trigonal Rb2TiSb2S6 in P-3
functional: evGW0 from PBE
Eg^dir (evGW₀): 2.38 eV

monoclinic Ca(HSO4)2·H2O in C2
functional: evGW0 from r2SCAN
Eg^dir (evGW₀): 10.49 eV

orthorhombic KAsO3 (potassium metaarsenate) in Pbcm
functional: evGW0 from r2SCAN
Eg^dir (evGW₀): 6.71 eV

tetragonal LiZn2InSe4 in P-42m
functional: evGW0 from PBE
Eg^dir (evGW₀): 2.51 eV

orthorhombic SiNH in Iba2
functional: evGW0 from PBE
Eg^dir (evGW₀): 8.18 eV

BaSrO2 in P63/mmc
functional: evGW0 from r2SCAN
Eg^dir (evGW₀): 5.17 eV

quartz (silicon dioxide) in P3_221
functional: evGW0 from r2SCAN
Eg^dir (evGW₀): 10.46 eV
observed: SiO2 (P42/mnm): optical gap 8.75 eV (single crystal, 290 K, optical absorption threshold)

Cs3Au3As2 in R-3m
functional: evGW0 from PBE
Eg^dir (evGW₀): 2.35 eV

orthorhombic Mg3CdS4 in Cmmm
functional: evGW0 from PBE
Eg^dir (evGW₀): 3.13 eV

tetragonal Na2MgC4 in P-4m2
functional: evGW0 from PBE
Eg^dir (evGW₀): 7.25 eV

orthorhombic Rb2AgAs in Cmcm
functional: evGW0 from r2SCAN
Eg^dir (evGW₀): 2.29 eV

trigonal Li2SnSe3 in P-31m
functional: evGW0 from PBE
Eg^dir (evGW₀): 1.81 eV